First-principles data

crystal & space group & system & functional & remark & result & expt. \\
\hline
SrZrZn₄Sb₄ & P2/m, #10 & - & PBEsol+SOC & - & density of states within about 0.2 eV of the Fermi level 0.460 states/eV per atom & - \\
LiSbHf2O6 & I-42m & at 2 GPa & SevenNet-0 (machine-learned potential) & - & volume 12.9 Å³ per atom & - \\
BaAl₂TiO₆ & P4/mmm, #123 & - & MACE-MPA-0+D3(BJ) (machine-learned potential) & - & bulk modulus 183 GPa & - \\
Hf₃Zr₅N₈ & P6̄m2, #187 & 12% unlike-species pairs, P6̄m2 ordering & PBEsol & - & density of states within about 0.4 eV of the Fermi level 0.258 states/eV per atom & - \\
K₂TeOF₄ & Cmcm, #63 & pressure: 4.5 GPa & r²SCAN & - & volume 15.3 Å³ per atom & K2TeOF4 (Cmcm) at ambient pressure: volume = 17.95 Å³/atom (diffraction) \\
zinc-blende ZnS & F4̄3m, #216 & (110) in-plane biaxial strain of +0.75% & Stillinger-Weber (force field) & - & energy relative to the unstrained cell 0.661 meV/atom; mean in-plane stress, positive in tension 0.671 GPa & - \\
EuGa4 & I4/mmm & +4.5% biaxial strain in the (001) plane & LAK & - & calculated band gap 0.00 eV & - \\
Sn₃GeO₈ & Pmmm, #47 & biaxially strained by -1.5% in the (001) plane, cell otherwise fixed & PET-OMat-S (machine-learned potential) & - & energy relative to the unstrained cell 9.204 meV/atom; mean in-plane stress, positive in tension -8.520 GPa & - \\
TiSi₆C₇ & R3m, #160 & ε_[0001] = +1.5%, uniaxial & PBEsol & - & mean electron mass 1.19 electron masses & - \\
w-BN & P63mc & +1.5% biaxial strain in the (10-10) plane & PBEsol & - & calculated band gap 4.91 eV & unstrained BN (hexagonal, P63/mmc): band gap = 6.4 eV (approximate) \\
K₄CdAs₂ & R3̄m, #166 & - & PBEsol & - & mean electron mass 0.23 electron masses & - \\
trigonal Se & P3121 & - & PBEsol & doubtful: it relaxed to a cell whose proportions differ from the given one's by over 8% & elastic constant C33 98.01 GPa; elastic constant C44 43.72 GPa; Poisson's ratio (Hill average) 0.231; longitudinal speed of sound in a polycrystal 3.462 km/s; transverse speed of sound in a polycrystal 2.049 km/s; elastic Debye temperature 232.8 K & C33 = 74.1 GPa, C44 = 14.8 GPa (trigonal, single crystal, 298 K), Poisson's ratio = 0.27 (from measured elastic constants, ultrasonic), longitudinal speed of sound = 3350 m/s (293 K), Debye temperature = 150 K (hexagonal, determined at low temperature); Se (amorphous): transverse speed of sound = 0.96 km/s (290 K) \\
Hf3ZrO8 & P-4m2 & +0.5% uniaxial strain along [100] & PBE & - & energy relative to the unstrained cell 0.162 meV/atom; uniaxial stress, positive in tension 1.059 GPa & - \\
HfZr & P6̄m2, #187 & - & PBE & doubtful: it includes the strain energy of another functional's geometry & energy of formation 0.01 eV per atom & - \\
YGaAlN₃ & P3m1, #156 & lattice parameters set to InGaAlN₃ values & HSE06 & - & calculated smallest direct gap 3.245 eV & - \\
Mo₃ReS₅Se₃ & P3m1, #156 & (0001) in-plane biaxial strain of -1.6% & PBE & doubtful: the cells may be in different spin or electronic states, so their differences needn't come from the stated change & density of states within about 0.4 eV of the Fermi level 0.251 states/eV per atom & - \\